{"compound": "Al4As3P", "space_group": "R3m", "method": "r²SCAN", "calculated max. energy gap near EF [eV]": 1.734, "calculated HOMO-LUMO gap [eV]": 1.734}
{"compound": "FeKO2", "space_group": "I-42d", "system": "Mn_Fe, 1 in 8", "method": "r²SCAN+rVV10", "calculated max. energy gap near EF [eV]": 1.578, "calculated HOMO-LUMO gap [eV]": 1.578}
{"compound": "AuPSe4", "space_group": "P-1", "system": "Ge_P, 1 in 6", "method": "HSE06+D3(BJ)", "calculated max. energy gap near EF [eV]": 1.300, "calculated HOMO-LUMO gap [eV]": 0.000}
{"compound": "α-H2O4U", "method": "PBEsol+U", "calculated max. energy gap near EF [eV]": 2.977, "calculated HOMO-LUMO gap [eV]": 2.977}
{"compound": "As3K2", "space_group": "Fmmm", "method": "PBEsol", "calculated max. energy gap near EF [eV]": 0.326, "calculated HOMO-LUMO gap [eV]": 0.326}
{"compound": "chalcopyrite CdSnAs2", "space_group": "I-42d", "system": "P substituting for As, 1 in 20", "method": "r²SCANh", "calculated max. energy gap near EF [eV]": 0.414, "calculated HOMO-LUMO gap [eV]": 0.414, "experiment": "undoped CdSnAs2 (I-42d): band gap 0.26 eV"}
{"compound": "PtS", "space_group": "P42/mmc", "system": "Na substituting for Pt, 1 in 16", "method": "PBEsol", "calculated max. energy gap near EF [eV]": 0.392, "calculated HOMO-LUMO gap [eV]": 0.000, "experiment": "undoped PtS (P42/mmc): band gap 0.64 eV (thermal gap)"}
{"compound": "Ga2N3Sc", "space_group": "Cmc21", "system": "Ge_Ga (site 2 of 2), 1 in 8", "method": "PBEsol", "remark": "doubtful: it relaxed to a cell whose proportions differ from the given one's by over 8%", "calculated max. energy gap near EF [eV]": 2.280, "calculated HOMO-LUMO gap [eV]": 0.000}
{"compound": "Pt4S2Se3Te3", "system": "sheet", "method": "HSE06+D3(BJ)", "calculated max. energy gap near EF [eV]": 0.547, "calculated HOMO-LUMO gap [eV]": 0.547}
{"compound": "KAgCdSe2", "space_group": "P-1", "system": "Li substituting for Ag (site 2 of 2), 1 in 6", "method": "PBE0", "calculated max. energy gap near EF [eV]": 3.292, "calculated HOMO-LUMO gap [eV]": 3.292}
{"compound": "AgC4N3", "space_group": "Ima2", "method": "GW (G0W0@r²SCAN)", "calculated max. energy gap near EF [eV]": 5.950, "calculated HOMO-LUMO gap [eV]": 5.950}
{"compound": "Cd3Zn3S4Te2", "space_group": "P3m1", "method": "HSE06", "calculated max. energy gap near EF [eV]": 1.345, "calculated HOMO-LUMO gap [eV]": 1.345}
{"compound": "LiO", "space_group": "C2/m", "method": "HSE06", "calculated max. energy gap near EF [eV]": 5.077, "calculated HOMO-LUMO gap [eV]": 5.077, "experiment": "LiO (P63/mmc): optical gap 3.0 eV (powder, 295 K, UV/Vis diffuse reflectance)"}
{"compound": "H4Na2NiO10Se2", "space_group": "P-1", "method": "DD-RSH-CAM", "calculated max. energy gap near EF [eV]": 8.136, "calculated HOMO-LUMO gap [eV]": 8.136, "largest on-site spin moment [μ_B]": 1.871}
{"compound": "Cu2ZnSnS4", "space_group": "I-4", "method": "evGW0@r²SCAN", "calculated max. energy gap near EF [eV]": 0.608, "calculated HOMO-LUMO gap [eV]": 0.608}
{"compound": "CsH5O8P2", "space_group": "P-1", "method": "HSE06", "calculated max. energy gap near EF [eV]": 7.539, "calculated HOMO-LUMO gap [eV]": 7.539}
{"compound": "O7TaY3", "space_group": "P-1", "system": "N_O (site 1 of 7), 1 in 28", "method": "DD-r²SCANH", "calculated max. energy gap near EF [eV]": 3.793, "calculated HOMO-LUMO gap [eV]": 3.793, "total spin moment ms of the cell [μ_B]": 1, "largest on-site spin moment [μ_B]": 0.733}
{"compound": "KRb3Sn2Zn2", "space_group": "Pm", "method": "r²SCAN", "calculated max. energy gap near EF [eV]": 0.588, "calculated HOMO-LUMO gap [eV]": 0.588}
{"compound": "HgS3Zn2", "space_group": "Pmm2", "method": "PBEsol", "calculated max. energy gap near EF [eV]": 0.848, "calculated HOMO-LUMO gap [eV]": 0.848}
{"compound": "AsS2", "space_group": "P21", "system": "Zn substituting for As (site 3 of 4), 1 in 8", "method": "r²SCAN+D3(BJ)", "calculated max. energy gap near EF [eV]": 1.184, "calculated HOMO-LUMO gap [eV]": 0.188}
{"compound": "orthorhombic GaLaO3", "space_group": "Pnma", "system": "Ba_La, 1 in 8", "method": "r²SCAN+D3(BJ)-ATM", "calculated max. energy gap near EF [eV]": 4.194, "calculated HOMO-LUMO gap [eV]": 0.000, "experiment": "undoped GaLaO3 (Pnma): band gap 4.4 eV"}
{"compound": "InAl7P2As6", "space_group": "R3m", "system": "Si substituting for P (next to 3 Al and 1 In), 1 in 6", "method": "PBEsol", "calculated max. energy gap near EF [eV]": 1.081, "calculated HOMO-LUMO gap [eV]": 0.000}
{"compound": "PtS3Se5Sn3", "space_group": "P3m1", "system": "In_Sn (site 2 of 3), 1 in 9", "method": "HSE06", "calculated max. energy gap near EF [eV]": 0.568, "calculated HOMO-LUMO gap [eV]": 0.000}
{"compound": "wurtzite SeZn", "system": "Cr_Zn, 1 in 18", "method": "PBEsol", "remark": "doubtful", "calculated max. energy gap near EF [eV]": 0.444, "experiment": "undoped SeZn (wurtzite, P63mc): band gap 2.8 eV (300 K, direct)"}